Calculations on monoclinic Ga<sub>6</sub>PAs<sub>2</sub>Sb<sub>3</sub> (space group Cm, no. 8) with PBEsol yield a volume of 25 Å³/atom.
Calculations on Br substituting for S (next to 2 Ac and 1 Y) in Cs2AcYS4 (space group P2/m) (1 in 16) with HSE06 (remark: doubtful) yield a net spin moment of the cell of 0.000 μB and a largest spin moment on one atom of 0.000 μB.
With r2SCAN, we obtain for an Al<sub>In</sub> center in tetragonal Mg<sub>2</sub>Pd<sub>9</sub>In (space group P4/mmm, no. 123) (1 out of 4) a lattice constant a of 3.965 Å, a lattice constant c of 11.71 Å, a mean distance from the doped site to its 12 nearest neighbours of 2.754 Å and a change in volume per atom of -0.790 %.
Calculations on monoclinic Ba<sub>4</sub>SiCl<sub>4</sub> (space group C2/m, no. 12) with HSE06 yield a computed band gap of 0.9 eV.
Calculations on orthorhombic ScZr<sub>4</sub>In (space group Cmmm, no. 65) with WC yield a computed band gap of 0.0 eV.
With N12, we obtain for a Vac<sub>Au</sub><sup>×</sup> center (next to 6 Au, 2 La and 4 Zn) in monoclinic LaAu<sub>7</sub>Zn<sub>5</sub> (space group C2, no. 5) (26-atom simulation cell, with respect to the elemental phases) (remark: doubtful: it includes the strain energy of another functional's geometry) a defect formation energy of 1.1 eV.
With r2SCAN, we obtain for rhombohedral BaTiO3 (space group R3m) a lattice constant a of 5.677 Å and a lattice constant c of 6.981 Å. When it is measured, a = 5.655, c = 6.955 Å (diffraction).
With PBEsol, we obtain for the fcc Ru(110) surface (film thickness 12.0 Å) a surface energy of 3.2 J/m2.
Calculations on a Mg<sub>In</sub><sup>×</sup> center (3-fold site) in monoclinic Mg<sub>2</sub>La<sub>3</sub>In<sub>4</sub> (space group C2/m, no. 12) (36-atom supercell) with r2SCAN yield a mean outward shift of the defect site's first shell of neighbours of 0.009 Å and a largest shift of a host atom of 0.480 Å.
Calculations on a Vac<sub>La</sub><sup>×</sup> center in trigonal LaYGa<sub>2</sub>Al<sub>2</sub> (space group P-3m1, no. 164) (24-atom supercell) with HSE06 yield a density of states within about 0.4 eV of the Fermi level of 0.457 states/eV per atom.
With r2SCAN, we obtain for the rhombohedral MgYAu<sub>4</sub>Zn<sub>2</sub>(11-20) surface (space group R-3m, no. 166) (film thickness 6.7 Å) a work function of 4.2 eV.
Calculations on RuRh4 (space group I4/m) with PBEsol yield a lowest optical phonon at the zone centre (negative if imaginary) of 182.4 cm⁻¹.
Calculations on La substituting for Y (next to 6 Se) in Y4Se3S (space group Pm-3m) (1 in 16) with PBEsol yield a substitution energy of -0.1 eV.
Calculations on Hf3ZrIr4Ni4 (space group Cm) with r2SCAN+rVV10 yield an energy of formation of -0.7 eV/atom.
Calculations on a neutral Sc vacancy (site 1 of 2) in MgSc4Cu5 (space group P4/mmm) (40-atom cell) with SCAN+rVV10 yield a density of states within about 0.4 eV of the Fermi level of 0.642 states/eV per atom.
With HSE06, we obtain for the (001) surface of BiMnO3 (space group Pnma) (10.8 Å film) (remark: doubtful: it includes the strain energy of another functional's geometry) a surface energy of 0.3 J/m2.
Calculations on Re2SSeTe2 (space group P-1) with mBEEF yield a mean electron mass of 1.43 m_e.
With PBEsol, we obtain for the (110) surface of Ti3Mo2Pt (space group P4/mmm) (8.9 Å film) a work function of 4.5 eV.
Calculations on hexagonal BaPt<sub>2</sub>Cu<sub>3</sub> (space group P6/mmm, no. 191) with r2SCAN yield a density of states within about 0.4 eV of the Fermi level of 0.365 states/eV per atom, a shear modulus (Hill average) of 43.93 GPa, a Young's modulus (Hill average) of 116.5 GPa, an elastic constant C11 of 144.0 GPa, an elastic constant C12 of 78.82 GPa and an elastic constant C13 of 90.65 GPa.
With HISS, we obtain for tetragonal Co<sub>3</sub>Pd (space group P4/mmm, no. 123) (remark: doubtful: the cells may be in different spin or electronic states, so their differences needn't come from the stated change) a largest spin moment on one atom of 2.233 μB.
With HSE06, we obtain for orthorhombic CsBeF<sub>3</sub> (space group P2<sub>1</sub>2<sub>1</sub>2<sub>1</sub>, no. 19) a computed band gap of 8.9 eV.
Calculations on a Pb<sub>Hf</sub> center in trigonal HfNb<sub>3</sub>V<sub>2</sub>N<sub>6</sub> (space group P3m1, no. 156) (1 out of 4) with PET-OMAD-S (machine-learned potential) yield a substitution energy of 6.7 eV.
With rev-vdW-DF2, we obtain for monoclinic TaNbS<sub>4</sub> (space group C2/m, no. 12) an energy of formation of -1.2 eV/atom.
Calculations on a Vac<sub>Ca</sub><sup>×</sup> center in orthorhombic CaCuO<sub>2</sub> (space group Cmcm, no. 63) (32-atom supercell) with HSE06 yield a density of states within about 0.4 eV of the Fermi level of 0.129 states/eV per atom.
With HSE06, we obtain for an Ag<sub>Bi</sub> center (9-fold site) in monoclinic Sr<sub>2</sub>Bi<sub>3</sub> (space group C2/m, no. 12) (1 out of 15) a density of states within about 0.4 eV of the Fermi level of 0.216 states/eV per atom.
Calculations on a Vac<sub>Sc</sub><sup>×</sup> center (11-fold site) in orthorhombic Sc<sub>5</sub>Ge<sub>3</sub> (space group Fmmm, no. 69) (32-atom supercell) with LDA yield a density of states within about 0.4 eV of the Fermi level of 1.001 states/eV per atom.
Calculations on the monoclinic SrTiO<sub>3</sub>(010) surface (space group P2<sub>1</sub>/m, no. 11) (film thickness 3.8 Å) with WC (remark: doubtful: it includes the strain energy of another functional's geometry) yield a surface energy of 0.8 J/m2.
Calculations on Zr10Ga6N (space group P-31m) with PBEsol yield a density of states within about 0.4 eV of the Fermi level of 0.833 states/eV per atom.
Calculations on monoclinic ZrPdGe (space group P2<sub>1</sub>/m, no. 11) with PBEsol yield a density of states within about 0.4 eV of the Fermi level of 0.359 states/eV per atom.
Calculations on tetragonal MgHg<sub>2</sub>ZnSe<sub>4</sub> (space group I-42m, no. 121) with SCAN+rVV10 yield a computed band gap of 0.6 eV.
With HSE12, we obtain for a 2D form of orthorhombic CrSCl (space group Pmmn, no. 59) (1L nanosheet) a largest spin moment on one atom of 2.959 μB.
With PBEsol+DMFT, we obtain for a Bi<sub>Mn</sub> center in orthorhombic Cd<sub>2</sub>MnHgTe<sub>4</sub> (space group Pmm2, no. 25) (1 out of 4) a largest lasting moment of a d shell in the paramagnet of 4.821 μB and a largest instantaneous moment of a d shell of 4.840 μB.